Q: What does r²SCAN+U give for YbCuW$_2$O$_8$ in P2/c (remark: the magnetic order is undecided)?
A: The site magnetic moment (max.) is 0.73 μ_B, the magnetisation μ$_{0M}$ is 0.08 T, the absolute value of the spin polarization at E$_F$ is 100 % and the ferromagnetic stabilization energy relative to the lowest competing magnetic order is -3 meV per magnetic atom.

Q: What does AFQMC on cohesion (against r²SCAN) give for MgBe$_2$N$_2$ in P$\bar{3}$m1?
A: The AFQMC correction to the cohesive energy is -0.10 eV/atom.

Task: estimate the HSE06 result for NaZn2GaTe4 in I-42m.
Answer: calculated minimum direct band gap 1.98 eV

Task: estimate the r2SCAN result for ZnBeGe2N4 in I-42m.
Answer: mass per unit volume 5.64 g/cm³, formation energy with respect to competing phases 35 meV per atom and E$_{coh}$ per atom 4.54 eV/atom

Task: estimate the r²SCAN+U result for La$_2$NiO$_4$ in Cmce.
Answer: volume 13.7 Å³/atom
In experiments on it, the volume is 13.44 Å³/atom (diffraction).

Task: estimate the r2SCAN result for the (100) surface of Ca5Al2Bi6 in Pbam.
Answer: surface energy 0.53 J m-2

Q: What does r2SCAN give for K$_2$PbF$_4$ in P2$_1$/c?
A: The volume is 19.6 Å³/atom.

Q: What does r²SCAN+U give for TlCrO$_3$ in Pnma?
A: The mass per unit volume is 9.11 g/cm³ and the formation energy with respect to competing phases is 50 meV per atom.

Task: estimate the r²SCAN+rVV10 result for Cd5Te4Se in I-4.
Answer: modulus of elasticity in shear 14 GPa and tensile modulus 37 GPa

Q: What does r2SCAN give for LaPtCuGe$_2$ in P4/nmm?
A: The mass per unit volume is 9.52 g/cm³, the formation energy with respect to competing phases is -3 meV per atom, the E$_{coh}$ per atom is 5.08 eV/atom and the density of states at the Fermi energy is 0.37 per eV per atom.

Q: What does r2SCAN give for a monoclinic gallium(III) selenide(0 2 1) slab?
A: The surface energy is 0.47 J m-2.

Q: What does r2SCAN give for Y$_2$FeAl$_4$Ge$_2$ in I4/mmm?
A: The compression modulus is 92 GPa.

Task: estimate the r2SCAN result for La$_3$Au$_3$Bi$_4$ in I$\bar{4}$3d.
Answer: magnetization M 0.00 μ_B/atom

Task: estimate the r2SCAN result for Ba$_3$In$_2$O$_6$ in I4/mmm.
Answer: r2SCAN electronic dielectric constant 4.24

Q: What does r2SCAN give for Cs$_2$KAsF$_6$ in Fm$\bar{3}$m?
A: The magnetization M is 0.00 μ_B/atom.

Q: What does r2SCAN give for ScCo$_3$Al$_2$ in P$\bar{3}$m1?
A: The volume is 12.6 Å³/atom.

Task: estimate the r2SCAN result for an ilmenite magnesium titanate(0001) slab.
Answer: surface energy 1.21 J m-2

Task: estimate the r²SCAN+rVV10 result for an In$_2$AlSb$_3$(0 1 1) slab in Imm2.
Answer: surface energy 0.70 J m-2

Task: estimate the r2SCAN result for a half-Heusler ZrRhBi(1 0 0) slab (remark: may be polar).
Answer: surface energy 1.73 J m-2

Task: estimate the HSE06 result for Na3Ca3AlAs4 in P63mc.
Answer: calculated band-gap energy 1.59 eV

Task: estimate the r2SCAN result for Fe$_3$Ni in P4/mmm.
Answer: modulus of elasticity in shear 82 GPa and tensile modulus 214 GPa

Task: estimate the r2SCAN result for Fe$_2$Cd in Fd$\bar{3}$m.
Answer: modulus of elasticity in shear 44 GPa and tensile modulus 118 GPa

Task: estimate the r2SCAN result for tricalcium aluminate in I4/mmm.
Answer: modulus of elasticity in shear 79 GPa and tensile modulus 202 GPa
Experimentally, Ca3Al2O6 (Pa-3) has a Young's modulus of 145 GPa.

Task: estimate the AFQMC on cohesion (with the RPA's size correction) result for RbLiS in P4/nmm.
Answer: AFQMC cohesive energy 3.24 eV/atom and relative correlation contribution to the cohesive energy 34 %

Task: estimate the HSE06 result for Ag$_2$HgSiS$_4$ in I$\bar{4}$2m.
Answer: calculated band-gap energy 1.53 eV

Task: estimate the HSE06 result for Sr$_3$SiO in Pnma.
Answer: calculated minimum direct band gap 0.70 eV
Experiment gives Sr3SiO (Pnma) an optical gap of 0.84 eV (from a Tauc plot for a direct gap, at room temperature, by diffuse reflectance, on a pressed powder).

Task: estimate the r²SCAN+U result for double perovskite La$_2$NiIrO$_6$.
Answer: volume 12.4 Å³/atom

Task: estimate the derived from r²SCAN and from diffusion Monte Carlo on cohesion (with LDA's fixed nodes) result for Mg3Si9B36C in R3m.
Answer: cohesive energy per unit volume from diffusion Monte Carlo 0.574 eV/Å³

Task: estimate the diffusion Monte Carlo on cohesion (with LDA's fixed nodes) result for arsenic pentasulfide in Fdd2.
Answer: cohesive energy E$_{coh}$ from diffusion quantum Monte Carlo 2.94 eV/atom

Q: What does PBEsol give for Sc$_6$Rh$_7$Al$_{16}$ in Fm$\bar{3}$m?
A: The ω$_{ln}$ is 14.6 meV, the clean-limit London penetration depth is 137 nm, the ξ$_0$ (clean limit) is 43 nm, the Fermi-surface variation of the superconducting energy gap Δ is 23 % and the product λ⟨ω²⟩ of EPC constant and mean square phonon frequency is 246 meV².

Q: What does r2SCAN give for the (110) surface of Ti2NbTl in P4/mmm?
A: The surface energy is 1.71 J m-2.

Q: What does r2SCAN give for Ta$_4$Cr$_3$Os in Pmmm (without spin polarization)?
A: The compression modulus is 254 GPa.